First-principles data

* Co4NiPt (Pmn21), 2 + 2 superlattice: PBEsol total magnetic moment per atom 1.3 μB/atom
* MnRh5 (Cmmm): PBEsol total magnetic moment per atom 0.3 μB/atom
* MoNi3 (Pm-3m): rev-vdW-DF2 total magnetic moment per atom 0.4 μB/atom
* TiWSi2O8 (Imm2), 1 + 1 superlattice: PBEsol+SOC total magnetic moment per atom 0.0 μB/atom
* CrMnO4 (Cmcm): PBEsol+U (remark: not the ground state) total magnetic moment per atom 0.8 μB/atom [lab value: Mn0.5Cr0.5O2 (alloy, orthorhombically distorted rutile, CaCl2 type, Pnnm): saturation moment per atom = 0.107 μB]
* CrTi2HfN4 (Cm): MS-B86bl total magnetic moment per atom 0.1 μB/atom
* WFeCo4 (F-43m): LDA (VWN) total magnetic moment per atom 0.8 μB/atom
* Fe6Sc2N (P4/mmm): r2SCAN total magnetic moment per atom 1.3 μB/atom
* HfNbMn2 (P4/mmm): PBEsol+SOC total magnetic moment per atom 0.1 μB/atom
* Rh6FeIr (P-3m1), (2,2) superlattice: TM total magnetic moment per atom 0.5 μB/atom
* MnFeCoGa (I-4m2), (3,3) superlattice: r2SCAN total magnetic moment per atom 1.9 μB/atom [lab value: MnFeCoGa (F-43m): saturation moment per atom = 0.8025 μB (5 K, SQUID magnetometry)]
* Pt4CoNi (P4/mmm), 1 + 1 superlattice: TASK total magnetic moment per atom 0.8 μB/atom